Within PBEsol+D3(BJ), Sb incorporated on the As sublattice in rhombohedral BaSr8As6 (space group No. 148) (16.7% Sb) is found to have a calculated widest gap near the Fermi level of 0.874 eV and a calculated gap between filled and empty levels of 0.874 eV.
A neutral vacancy on the Te sublattice (site 1 of 2) in hexagonal CaMo6Te6 (space group No. 174) (26-atom cell) was studied in PBE0, where its calculated widest gap near the Fermi level equals 1.014 eV and its calculated gap between filled and empty levels equals 1.014 eV.
Cl incorporated on the S sublattice in monoclinic CuBSSe (space group No. 9) (1 in 10) was studied in r²SCAN+D3(BJ)-ATM, where its calculated widest gap near the Fermi level equals 0.842 eV and its calculated gap between filled and empty levels equals 0.481 eV.
Au incorporated on the P sublattice in wurtzite-derived Mg2PN3 (1 in 6) was studied in DFT-r2SCAN, where its calculated widest gap near the Fermi level equals 2.726 eV and its calculated gap between filled and empty levels equals 0.311 eV. As measured, undoped Mg2PN3 (Cmc21) has a band gap of 5.0 eV (powder, diffuse reflectance).
Within DFT-r2SCAN, a neutral vacancy on the Y sublattice (6-fold site) in orthorhombic MgY2S4 (space group No. 36) (28-atom cell) (remark: doubtful: the moment doesn't fit the electron count, so bands are partly filled on this k-mesh) is found to have a calculated widest gap near the Fermi level of 1.345 eV and a calculated gap between filled and empty levels of 0.000 eV. When undoped MgY2S4 (monoclinic) is measured, the band gap is 2.38 eV.
A neutral Se interstitial in LaAgSeTe (space group R-3m) (32-atom cell) was studied in DFT-HSE06, where its calculated widest gap near the Fermi level equals 1.731 eV and its calculated gap between filled and empty levels equals 1.731 eV.
Within r²SCAN+D3(BJ), a neutral At interstitial in AlSeAt (space group C2/m) (36-atom cell) is found to have a calculated widest gap near the Fermi level of 0.583 eV and a calculated gap between filled and empty levels of 0.442 eV.
Within DFT-HSE06, Sb incorporated on the P sublattice in triclinic LiHAlPO5 (space group No. 2) (1 in 4) is found to have a calculated widest gap near the Fermi level of 5.740 eV and a calculated gap between filled and empty levels of 5.740 eV.
Within AM05, Sr incorporated on the Rb sublattice (12-fold site) in cubic Rb3CrH6 (space group No. 225) (1 in 12) is found to have a calculated widest gap near the Fermi level of 1.534 eV and a calculated gap between filled and empty levels of 0.000 eV.
As incorporated on the O sublattice (4-fold site) in bridgmanite (MgSiO3) (1 in 24) was studied in DD-PBE0 (remark: doubtful), where its calculated widest gap near the Fermi level equals 3.275 eV. In the lab, undoped MgSiO3 (enstatite, Pbca) shows a band gap of 8.8 eV (300 K, normal-incidence specular reflectance).
Within r²SCAN+rVV10, Bi incorporated on the Sb sublattice (7-fold site) in monoclinic Ba5Sb4 (space group No. 14) (1 in 16) is found to have a calculated widest gap near the Fermi level of 0.466 eV and a calculated gap between filled and empty levels of 0.466 eV.
Within DD-PBE0, W incorporated on the Fe sublattice (site 1 of 2) in orthorhombic FeSi2 (6.25% W) is found to have a calculated widest gap near the Fermi level of 0.482 eV and a calculated gap between filled and empty levels of 0.482 eV. Experiment gives undoped FeSi2 (β, Cmce) a band gap of 0.85 eV (direct).
MgAl2O4 spinel (space group No. 227) was studied in DFT-HSE06, where its calculated widest gap near the Fermi level equals 7.210 eV and its calculated gap between filled and empty levels equals 7.210 eV.
Within HISS, P incorporated on the N sublattice in tetragonal InGaAl2N4 (space group No. 112) (1 in 16) is found to have a calculated widest gap near the Fermi level of 2.708 eV and a calculated gap between filled and empty levels of 2.708 eV.
Within DFT-PBEsol, Cu substituting for Mg (site 2 of 2) in Mg2Cd3Zn3S8 (space group Pm) (1 in 4) (remark: doubtful: the moment doesn't fit the electron count, so bands are partly filled on this k-mesh) is found to have a calculated widest gap near the Fermi level of 1.427 eV and a calculated gap between filled and empty levels of 0.000 eV.
Ta incorporated on the Hf sublattice in a sheet of HfTiS4 (1 in 6) was studied in mBEEF, where its calculated widest gap near the Fermi level equals 0.844 eV and its calculated gap between filled and empty levels equals 0.000 eV.
Within DFT-HSE06, Zn substituting for In (site 3 of 5) in In5Ga3N8 (space group Pm) (1 in 10) is found to have a calculated widest gap near the Fermi level of 1.158 eV and a calculated gap between filled and empty levels of 0.000 eV.
Fe incorporated on the Pt sublattice (site 2 of 2) in a sheet of HfPt3Se8 (1 in 9) was studied in HISS (remark: doubtful: the moment doesn't fit the electron count, so bands are partly filled on this k-mesh), where its calculated widest gap near the Fermi level equals 1.336 eV, its calculated gap between filled and empty levels equals 0.000 eV, its net spin moment of the cell equals 1.414 μB and its largest spin moment on one atom equals 1.348 μB.
Ti incorporated on the Cu sublattice in wurtzite-stannite MgCu2SiS4 (1 in 8) was studied in RS-DDH, where its calculated widest gap near the Fermi level equals 1.372 eV, its calculated gap between filled and empty levels equals 0.827 eV, its net spin moment of the cell equals 3 μB and its largest spin moment on one atom equals 1.762 μB. In experiments on undoped MgCu2SiS4 (orthorhombic, Pmn21), the band gap is 3.2 eV.
Within DFT-HSE06, Al incorporated on the B sublattice in rhombohedral RaB2PbO6 (space group No. 148) (1 in 8) (remark: doubtful) is found to have a calculated widest gap near the Fermi level of 3.092 eV.
As substituting for S in La3SO3 (space group R-3) (1 in 4) was studied in DD-RSH-CAM, where its calculated widest gap near the Fermi level equals 0.770 eV, its calculated gap between filled and empty levels equals 0.519 eV, its net spin moment of the cell equals 1 μB and its largest spin moment on one atom equals 0.029 μB.
Within DFT-HSE06, La incorporated on the vanadium sublattice in zircon ScVO4 (25% La) is found to have a calculated widest gap near the Fermi level of 2.769 eV, a calculated gap between filled and empty levels of 2.769 eV, a net spin moment of the cell of 2 μB and a largest spin moment on one atom of 0.738 μB. As measured, undoped ScVO4 (I41/amd) has an optical gap of 3.49 eV (77 K, lowest band of the luminescence excitation spectrum).
Within HISS, Se incorporated on the In sublattice in CuAu-ordered CuInS2 (1 in 8) is found to have a calculated widest gap near the Fermi level of 0.990 eV, a calculated gap between filled and empty levels of 0.594 eV, a net spin moment of the cell of 1 μB and a largest spin moment on one atom of 0.348 μB. In experiments on undoped CuInS2 (I-42d), the band gap is 1.53 eV (bulk).
A neutral Al-on-Sc antisite (site 2 of 2) in ScAl2N3 (space group Cm) (36-atom cell) was studied in DFT-PBEsol, where its calculated widest gap near the Fermi level equals 3.545 eV and its calculated gap between filled and empty levels equals 3.545 eV.
Within r²SCAN+rVV10, a neutral vacancy on the O sublattice (2-fold site) in trigonal K2BaMnV2O8 (space group No. 164) (28-atom cell) (remark: doubtful) is found to have a calculated widest gap near the Fermi level of 0.869 eV.
A two-dimensional (2D) nanosheet of As2Se3 was studied in DFT-HSE06, where its calculated widest gap near the Fermi level equals 1.129 eV and its calculated gap between filled and empty levels equals 1.129 eV.
Within HSE03, a neutral vacancy on the Se sublattice (site 6 of 7) in trigonal Sn2Ge2SSe7 (space group No. 156) (36-atom cell) is found to have a calculated widest gap near the Fermi level of 0.296 eV and a calculated gap between filled and empty levels of 0.296 eV.
Within mBEEF, Pb7Se2Te5 (space group P-1) is found to have a calculated widest gap near the Fermi level of 0.796 eV and a calculated gap between filled and empty levels of 0.796 eV.
ScGaN2 (space group Cm) was studied in DFT-HSE06, where its calculated widest gap near the Fermi level equals 3.012 eV and its calculated gap between filled and empty levels equals 3.012 eV.
Within DFT-HSE06, a neutral vacancy on the K sublattice (site 2 of 2) in tetragonal K3In2Br5 (space group No. 139) (30-atom cell) is found to have a calculated widest gap near the Fermi level of 1.832 eV and a calculated gap between filled and empty levels of 0.000 eV.
Na incorporated on the Ni sublattice in rhombohedral Ba3NiO4 (space group No. 167) (1 in 4) was studied in DFT-r2SCAN (remark: doubtful: the run may have ended in a false, metastable or unconverged electronic or spin state), where its calculated widest gap near the Fermi level equals 1.271 eV and its calculated gap between filled and empty levels equals 0.000 eV.
Within MGGAC, Ga incorporated on the Si sublattice (site 1 of 7) in orthorhombic GeSi5 (space group No. 25) (1 in 40) is found to have a calculated widest gap near the Fermi level of 1.031 eV and a calculated gap between filled and empty levels of 0.000 eV.